Ta2TiPt2Se10 (P1, No. 1)
functional: OFR2
density of electronic states g(E) within roughly 0.4 eV on either side of the Fermi level: 0.343 states/eV per atom

Sr4N2BrI (R-3m, No. 166), neutral Sr self-interstitial (Sr_i), 32-atom host supercell
functional: r2SCAN
maximum host-atom displacement Δr_max: 0.355 Å

Sr2ZnPBi(010) slab (P2_1/m, No. 11), thickness t = 8.9 Å
functional: HISS+SOC
calculated band gap: 1.25 eV

AuAg4In(11-20) slab (P3m1, No. 156), thickness t = 4.4 Å
functional: HSE06
remark: doubtful
WF: 4.49 eV

MnRh6SiAs3 (P-6m2, No. 187), neutral Rh vacancy (V_Rh) (4-fold site), relative to the pure elements, supercell of 33 atoms
functional: HSE06
remark: doubtful: it includes the strain energy of another functional's geometry
ΔEf: 2.06 eV

YSc3Al4N8 (Cm, No. 8), neutral O interstitial (O_i), relative to the pure elements, supercell of 48 atoms
functional: HSE06
remark: doubtful: it includes the strain energy of another functional's geometry
ΔEf: -0.59 eV

alpha-CuAlBr4(101) slab, thickness t = 10.0 Å
functional: HSE06
calculated band gap: 4.21 eV
experimental value: bulk CuAlBr4 (P-42c): optical gap 4.39 eV (powder, diffuse reflectance onset)

LaScPd2 (P4/mmm, No. 123)
functional: LDA
density of electronic states g(E) within roughly 0.2 eV on either side of the Fermi level: 0.950 states/eV per atom
mean magnitude of the group velocity on the Fermi surface: 4.138 10⁵ m/s

wurtzite-stannite Ag2HgSnS4, Bi substituting for Sn (Bi_Sn), 1 of 4 replaced
functional: r2SCANh
calculated largest eigenvalue gap in the neighborhood of the Fermi level: 0.473 eV
calculated HOMO-LUMO gap: 0.329 eV
net μ_spin per cell: 1 μ_B
maximum atom-resolved spin moment: 0.186 μ_B
experimental value: undoped Ag2HgSnS4 (wurtzite-stannite, Pmn21): band gap 1.32 eV

WRu3Si2 (P4/mmm), (110) surface, 8.1 Å film
functional: HSE06
remark: doubtful
WF: 4.78 eV

Ta3Mn(110) slab (P4/mmm, No. 123), thickness t = 6.6 Å
functional: HSE06
WF: 4.73 eV

TiV2 (I4/mmm), (110) surface, 8.6 Å film
functional: PBEsol
WF: 4.69 eV

Mg5LaY2(100) slab (I4/mmm, No. 139), thickness t = 7.9 Å
functional: r2SCAN
density of electronic states g(E) within roughly 0.2 eV on either side of the Fermi level: 1.035 states/eV per atom

PdNiGe2(010) slab (P2_1/m, No. 11), thickness t = 7.0 Å
functional: PBEsol
γ_surf: 1.51 J m-2

MnCo2Bi3S6 (C2/m, No. 12)
functional: r2SCAN
remark: doubtful
maximum zone-centre vibrational frequency of the computational cell: 342.3 1/cm
ΔH_mix relative to MnBiS2 (R-3m) and CoBiS2 (R-3m): 21.24 meV/atom

Sr4BiTe2Br (I4/mmm)
functional: r2SCAN
V/N: 37.5 A^3/atom